Hf2N2Se (space group P-3m1) / r²SCAN / lattice constant a: 3.601 Å / unit cell dimension c: 6.614 Å / crystal density: 10.37 g/cm3 / ⟨dNN⟩: 2.277 Å
β-TaNO (space group P2_1/c), biaxially strained by -1% in the (001) plane / PBEsol / cell volume per atom: 10.4 Å^3/atom; vs measured: unstrained TaNO (P21/c): volume = 10.76 Å³/atom (diffraction)
ScAlSi (space group I4_1md) / SevenNet-l3i5 (machine-learned potential) / cell volume per atom: 18.4 Å^3/atom
AgSnF6 (space group P-1) / r²SCAN (remark: doubtful: two programs disagree under PBEsol) / lattice constant a: 5.162 Å / unit-cell parameter b: 5.167 Å; vs measured: a = 5.204, b = 5.253, c = 5.632 Å (powder, on the paper's own axes)
GaPOS3 (space group P1), uniaxial strain ∥ [001]: +1.2% / PBEsol / static k value: 7.9
KSeO2F (space group P21/m), +0.8% uniaxial strain along [100] / OFR2 / cell volume per atom: 17.8 Å^3/atom
A15 V3Ga (space group Pm-3n), -1.5% biaxial strain in the (001) plane / PBEsol / minimum optical phonon frequency ω_min at the Γ point (imaginary modes negative): 63.91 cm^-1
CsK2Nb3O9 (space group P3m1) / r²SCAN (remark: doubtful) / mh* (harmonic average over directions): 1.809 mₑ
Al2Zr2Zn (space group I4/mmm) / PBEsol / formation energy from the elements: -0.30 eV atom⁻¹
hafnium digermanide (space group Fddd) / r²SCAN / calculated band-gap energy: 0.00 eV; vs measured: HfGe2 (Cmcm): band gap = 0 eV (a metal, no gap)
CaGaInS4 (space group P4/nbm) / PBEsol / cell volume per atom: 22.3 Å^3/atom
Mg2CdSc6In3 (space group C2/m) / PBEsol / minimum optical phonon frequency ω_min at the Γ point (imaginary modes negative): 56.76 cm^-1